DFT results

triclinic BaAu₂HfSe₃S (P1, #1); HSE06 (remark: doubtful: it includes the strain energy of another functional's geometry); formation energy -1.14 eV atom⁻¹
tetragonal ordered Mg₀.₅Hg₀.₅S (I4̄2d, #122); PBEsol; bulk elastic modulus 59 GPa
tetragonal AgCu₂VSe₄ (P4̄2m, #111); PET-MAD-S 1.6 (machine-learned potential); volume per atom 24.3 Å^3/atom
ScZrRhCu (F-43m), +2.25% biaxial strain in the (001) plane, other dimensions held; PET-OMAD-S (machine-learned potential) (remark: without LO-TO splitting); maximum zone-center phonon frequency (no LO-TO splitting) 226 1/cm
rhombohedral MoS₂, under biaxial strain of -2.4% in the (0001) plane; rev-vdW-DF2; volume per atom 17.3 Å^3/atom [expt.: unstrained MoS2 (R3m): volume = 17.73 Å³/atom (diffraction)]
B2 ScCu (Pm-3m); PBEsol; unit-cell edge length a 3.213 angstrom; density 5.431 g/cm³; ⟨dNN⟩ 2.783 angstrom; mean bond length at the Cu site for 8-fold coordination 2.783 angstrom [expt.: a = 3.256 Å (diffraction)]
cubic YTiIrZn (F4̄3m, #216); HSE06; volume per atom 18.0 Å^3/atom
LuCo2Ge2 (Fmmm); AM05; D(E) averaged from about 0.4 eV below to about 0.4 eV above EF 0.677 states/eV per atom
Sn2Zn3O5 (R3m); SevenNet-0 (machine-learned potential); formation energy -1.23 eV atom⁻¹
tetragonal CoSi₂ (I4/mcm, #140); r2SCAN; volume per atom 11.8 Å^3/atom [expt.: CoSi2 (Fm-3m): volume = 12.87 Å³/atom (diffraction)]
hexagonal Na₂HfF₆ (P6̄2m, #189); PET-MAD-S 1.6 (machine-learned potential); formation energy -3.66 eV atom⁻¹
hexagonal HgZn₂S₃ (P6₃mc, #186); GLLB-SC; CBM effective mass 0.15 m_e
monoclinic KLiSnS₂ (C2/m, #12); PBEsol; theoretical energy band gap 1.46 eV
Mg2GaSi (Amm2); PBEsol; bulk elastic modulus 60 GPa
rhombohedral InAl₃AsSb₃ (R3m, #160); HSE06 (remark: without LO-TO splitting); maximum zone-center phonon frequency (no LO-TO splitting) 339 1/cm
monoclinic Sr₂SnO₂Se₂ (C2/m, #12); SevenNet-l3i5 (machine-learned potential); arithmetic mean of the Voigt and Reuss shear moduli 18.63 GPa; Hill Young's modulus EH 48.82 GPa; ω_max(Γ) of the simulation cell 528.0 1/cm; Poisson's ratio (Voigt–Reuss–Hill average) 0.310; longitudinal sound speed in the polycrystalline material 3.625 km/s; polycrystalline transverse sound velocity 1.901 km/s